First-principles data

r2SCAN gives La2Ir2Al [Cmce] a calculated bandgap energy of 0.00 eV.

HSE06 predicts that schafarzikite-type MgSb2O4 has a calculated bandgap energy of 3.42 eV.

HSE06 gives KCuZrSe3 [Cmcm, #63] a calculated bandgap energy of 0.98 eV. Experimentally, it has a band gap of 0.9 eV (powder, diffuse reflectance).

r2SCAN+rVV10 predicts that Nb5Te2S2 [C2/m, #12] has a calculated bandgap energy of 0.00 eV.